{"compound": "rhombohedral ordered Cd0.25Zn0.75O", "space_group": "R-3m, #166", "experiment": "Cd0.25Zn0.75O (alloy, P63mc): band gap 2.46 eV (film, near-band-edge luminescence)", "method": "SCAN", "calculated smallest direct gap [eV]": 0.812}
{"compound": "trigonal InSTl", "space_group": "P3m1, #156", "method": "MS2", "remark": "doubtful", "density of states within about 0.4 eV of the Fermi level [states/eV per atom]": 0.227}
{"compound": "orthorhombic PdPt3", "space_group": "Cmmm, #65", "method": "r2SCAN", "density [g/cm³]": 18.94, "mean distance to the nearest neighbour [Å]": 2.767, "lattice constant a [Å]": 5.581, "lattice constant b [Å]": 7.855, "lattice constant c [Å]": 2.767, "mean distance from the Pd site to its 12 nearest neighbours [Å]": 2.778}
{"compound": "Ag2SnSSe2", "space_group": "Cmc21", "method": "PET-MAD-S 1.6 (machine-learned potential)", "volume [Å³ per atom]": 26.5}
{"compound": "trigonal Ga3Pt2", "space_group": "P-3m1, #164", "method": "HSE06", "remark": "without LO-TO splitting", "highest zone-center phonon frequency [cm⁻¹]": 225}
{"compound": "zircon-type lanthanum vanadate", "experiment": "LaVO4 (P21/c): volume 13.90 Å³/atom (293 K, diffraction)", "method": "PBEsol+U", "volume [Å³ per atom]": 15.1}
{"compound": "tetragonal HgNa2Se2", "space_group": "I4/mmm, #139", "system": "+0.8% (001) biaxial strain", "method": "PBEsol", "calculated band gap [eV]": 1.06}
{"compound": "orthorhombic ordered In0.25Al0.75P", "space_group": "Amm2, #38", "method": "GFN1-xTB (tight binding)", "volume [Å³ per atom]": 22.7}
{"compound": "tetragonal As2BaCuZn", "space_group": "I-4m2, #119", "method": "HISS+SOC", "calculated band gap [eV]": 0.00}
{"compound": "orthorhombic copper germanate", "space_group": "Pmma, #51", "system": "+0.5% (001) biaxial strain", "method": "vdW-DF2", "remark": "not the ground state", "net magnetic moment [μB per atom]": 0.02}
{"compound": "FrAgCuPo2", "space_group": "I-4m2", "method": "HSE06", "volume [Å³ per atom]": 34.1}
{"compound": "orthorhombic Br2CaClK", "space_group": "Cmcm, #63", "method": "LDA", "bulk modulus [GPa]": 28}
{"compound": "GaB4As5", "space_group": "Cm", "method": "LDA", "volume [Å³ per atom]": 14.8}
{"compound": "cubic zinc telluride", "space_group": "F-43m, #216", "system": "uniaxial strain ε = +1% along [111]", "experiment": "unstrained ZnTe (F-43m): volume 28.08 Å³/atom (diffraction)", "method": "rMS-RPBEl", "volume [Å³ per atom]": 29.3}
{"compound": "Ru2Ir2Co", "space_group": "Immm", "method": "HSE06", "density of states within about 0.2 eV of the Fermi level [states/eV per atom]": 0.641, "spin polarisation near the Fermi level [%]": 18.31, "largest spin moment on one atom [μB]": 2.181}
{"compound": "trigonal C2GeSi2Sn", "space_group": "P3m1, #156", "system": "sheared by +1.8% between the [1-100] and [11-20] axes", "method": "PBEsol", "electrons' mean free path at 300 K [nm]": 9.579}